According to MACE-MPA-0 (machine-learned potential), ZrTiO4 (Pc) has a volume of 11.4 Å³ per atom.
According to r2SCAN, ZrTi3N4 (C2/m) has a volume of 10.2 Å³ per atom.
At the r2SCAN+D3(BJ)-ATM level, SnS2 (P4_2/nmc) shows a volume of 26.1 Å³ per atom.
According to MACE-MPA-0+D3(BJ) (machine-learned potential), In3Sb3SeTe8 (Cm) has a volume of 30.2 Å³ per atom.
At the PBE level, cubic perovskite BaTiO3 shows a volume of 13.1 Å³ per atom. In experiments on BaTiO3 (Pm-3m), the volume is 13.61 Å³/atom (diffraction).
At the LDA level, AlN (P-6m2) (remark: doubtful: it relaxed to a cell whose proportions differ from the given one's by over 8%) shows a volume of 11.1 Å³ per atom. In the lab, AlN (P63mc) shows a volume of 10.43 Å³/atom (diffraction).
At the MACE-MPA-0 (machine-learned potential) level, rocksalt GeC shows a volume of 11.0 Å³ per atom.
At the SevenNet-0 (machine-learned potential) level, MnS2 (Pa-3) shows a volume of 14.0 Å³ per atom.
At the PBE level, Ga2InAlO6 (Cm) shows a volume of 11.8 Å³ per atom.
According to PBEsol, BaGaSn4 (P3m1) has a volume of 27.8 Å³ per atom.
At the SevenNet-l3i5 (machine-learned potential) level, Rb2SiF6 (Fm-3m) shows a volume of 17.6 Å³ per atom.
According to PBE, NbReSi (P-62m) has a volume of 15.0 Å³ per atom.